Computed values

We ran DFT-r2SCAN on InCa₃TlTe₄ (space group P3m1) and found that its ρ_calc is 5.24 g/cc, its ΔE vs. competing phases is 30 meV atom⁻¹ and its cohesive energy E_c is 3.57 eV/atom.
When Mg₂Yb₄Sb₂S₃ (space group P-3m1) is calculated with r2SCAN+rVV10, the magnetization M is 0.00 μ_B/atom.
We ran DFT-HSE06 on Ta₂AgS₄ (space group P6₃/mmc) and found that its calculated energy gap is 0.00 eV.
When AgB3O5 (space group Pna21) is calculated with derived from HSE06, and from the study of self-trapping (r2SCAN, with the carrier's self-interaction removed), with any spin-orbit correction, the calculated bandgap with any SOC correction, minus the depth of the hole polaron level is 3.09 eV.
We ran DFT-r2SCAN on niobium diantimonide (space group C2/m) and found that its volume per atom is 22.9 Å³ per atom. In the lab, it shows a volume of 22.25 Å³/atom (130 K, diffraction).
When aluminium antimonide (space group P6₃mc) is calculated with DFT-r2SCAN, the calculated energy gap is 1.47 eV. As measured, AlSb (sphalerite, F-43m) has a band gap of 1.58 eV (300 K, indirect).
When the (001) surface of Ba2As7Br (space group P21/m) is calculated with DFT-r2SCAN, the γ_surf is 0.20 J/m².
We ran HSEsol on Lu₃Ba₄NaH₆O₆ (space group P2₁/c) and found that its calculated energy gap is 4.03 eV.
When Hf4SiC2 (space group Cmcm) is calculated with DFT-r2SCAN, the magnetization M is 0.00 μ_B/atom.
We ran rev-vdW-DF2 on Bi₂Se₂S (space group R-3m) and found that its E_f is -0.40 eV/atom.
We ran r2SCAN+U on a (101)-oriented ThNi₂O₄ surface (space group P4/nmm) and found that its γ_surf is 1.06 J/m².
When a (100)-oriented MnThB₂ surface (space group Pnma) is calculated with DFT-r2SCAN, the γ_surf is 1.58 J/m².